Computed values

Q: What does PBEsol give for NdNiAl₂ (Cmcm) (ε_[001] = -1%, uniaxial)?
A: The unit cell dimension a is 4.067 Å, the lattice parameter b is 10.47 Å, the length of lattice vector c is 6.842 Å, the volumetric mass density is 5.858 g/cm³, the mean nearest-neighbor separation is 2.512 Å and the minimum first-shell distance around Al is 2.422 Å.

Q: What does HSE06 give for Mg₆GeO₈ (Fm3̄m)?
A: The unit cell dimension a is 8.379 Å, the volumetric mass density is 3.912 g/cm³, the mean nearest-neighbor separation is 2.005 Å, the minimum first-shell distance around Mg is 2.095 Å and the largest Mg–ligand distance in the first coordination shell is 2.104 Å.

Q: What does PBEsol give for AgBi₂S₃Cl (P2₁/m) (-2% (001) biaxial strain)?
A: The unit cell dimension a is 7.490 Å, the lattice parameter b is 3.888 Å, the length of lattice vector c is 10.93 Å, the volumetric mass density is 7.040 g/cm³, the mean nearest-neighbor separation is 2.701 Å and the minimum first-shell distance around Bi is 2.618 Å.
Experiment gives AgBi2S3Cl (P21/m) a = 7.765, b = 3.999, c = 10.829 Å (X-ray diffraction, on the paper's own axes).

Q: What does r²SCAN give for BaTiRuO₆ (P3̄1m) (pressurized to 1.5 GPa)?
A: The unit cell dimension a is 5.256 Å, the length of lattice vector c is 10.86 Å, the volumetric mass density is 4.887 g/cm³, the mean nearest-neighbor separation is 1.998 Å, the minimum first-shell distance around Ru is 1.916 Å and the largest Ru–ligand distance in the first coordination shell is 1.916 Å.

Task: estimate the r²SCAN result for Zr₂WTi₂C₅ (R3̄m).
Answer: unit cell dimension a 3.172 Å, length of lattice vector c 77.75 Å, volumetric mass density 7.678 g/cm³ and mean nearest-neighbor separation 2.219 Å

Q: What does HSE06 give for Ga3AlAs3Sb (R3m) (+1.2% biaxial strain in the (0001) plane)?
A: The unit cell dimension a is 4.144 Å, the length of lattice vector c is 40.01 Å, the volumetric mass density is 4.878 g/cm³, the mean nearest-neighbor separation is 2.485 Å, the minimum first-shell distance around Al is 2.509 Å and the largest Al–ligand distance in the first coordination shell is 2.665 Å.

Q: What does PBEsol give for CoPd₄Zn (P4/mmm) (pressurized to 12 GPa)?
A: The unit cell dimension a is 2.704 Å, the length of lattice vector c is 10.61 Å, the volumetric mass density is 11.77 g/cm³, the mean nearest-neighbor separation is 2.543 Å, the minimum first-shell distance around Co is 2.531 Å and the largest Co–ligand distance in the first coordination shell is 2.704 Å.

Task: estimate the r²SCAN result for TaMoRh₈ (Cmmm) (-1% (001) biaxial strain).
Answer: unit cell dimension a 3.816 Å, lattice parameter b 19.02 Å, length of lattice vector c 3.897 Å, volumetric mass density 12.91 g/cm³, mean nearest-neighbor separation 2.677 Å and minimum first-shell distance around Rh 2.628 Å

Q: What does PBEsol give for PuPt₂ (Fd3̄m)?
A: The unit cell dimension a is 7.601 Å, the volumetric mass density is 19.19 g/cm³ and the mean nearest-neighbor separation is 2.842 Å.
When it is measured, a = 7.652 Å (cubic Laves phase (MgCu2 type)).

Task: estimate the PBEsol result for ordered Sn₀.₃₇₅Ge₀.₆₂₅S (Cm) (Cm atomic arrangement with 25% mixed pairs).
Answer: unit cell dimension a 6.794 Å, lattice parameter b 3.860 Å, length of lattice vector c 25.50 Å, volumetric mass density 4.861 g/cm³, mean nearest-neighbor separation 2.614 Å and conventional unit cell angle β 94.56 degrees

Task: estimate the PBEsol result for CmS2 (P21/m).
Answer: unit cell dimension a 3.860 Å, lattice parameter b 3.844 Å, length of lattice vector c 7.909 Å, volumetric mass density 8.808 g/cm³, mean nearest-neighbor separation 2.786 Å and conventional unit cell angle β 90.18 degrees

Q: What does r²SCAN give for LaTeSe₂O (P4/nmm)?
A: The unit cell dimension a is 4.151 Å, the length of lattice vector c is 13.88 Å, the volumetric mass density is 6.116 g/cm³ and the mean nearest-neighbor separation is 2.570 Å.

Q: What does HSE06 give for HfTi2Pt4Sb4 (Fmm2)?
A: The unit cell dimension a is 8.816 Å, the lattice parameter b is 8.814 Å, the length of lattice vector c is 12.22 Å, the volumetric mass density is 10.79 g/cm³ and the mean nearest-neighbor separation is 2.650 Å.

Q: What does PBEsol give for BaMn₂Ge₂ (I4/mmm) (treated as non-magnetic)?
A: The unit cell dimension a is 4.078 Å, the length of lattice vector c is 11.72 Å, the volumetric mass density is 6.689 g/cm³ and the mean nearest-neighbor separation is 2.557 Å.
As measured, BaMn2Ge2 (I4/mmm) has a = 4.473, c = 10.98 Å (270 K, neutron powder diffraction).

Task: estimate the r²SCAN result for BaZrN₂ (R3̄m).
Answer: unit cell dimension a 3.416 Å, length of lattice vector c 18.91 Å, volumetric mass density 6.688 g/cm³, mean nearest-neighbor separation 2.419 Å, minimum first-shell distance around N 2.292 Å and largest N–ligand distance in the first coordination shell 2.292 Å

Q: What does PBEsol give for In₂Si₂O₇ (C2/m) (ε_[001] = +2%, uniaxial)?
A: The unit cell dimension a is 6.601 Å, the lattice parameter b is 8.587 Å, the length of lattice vector c is 4.826 Å, the volumetric mass density is 4.952 g/cm³, the mean nearest-neighbor separation is 1.726 Å and the minimum first-shell distance around Si is 1.622 Å.
In experiments on In2Si2O7 (C2/m), a = 6.626, b = 8.604, c = 4.707 Å (single crystal, 300 K, single-crystal X-ray diffraction, on the paper's own axes). In experiments on unstrained In2Si2O7 (C2/m), the density is 5112 kg/m³.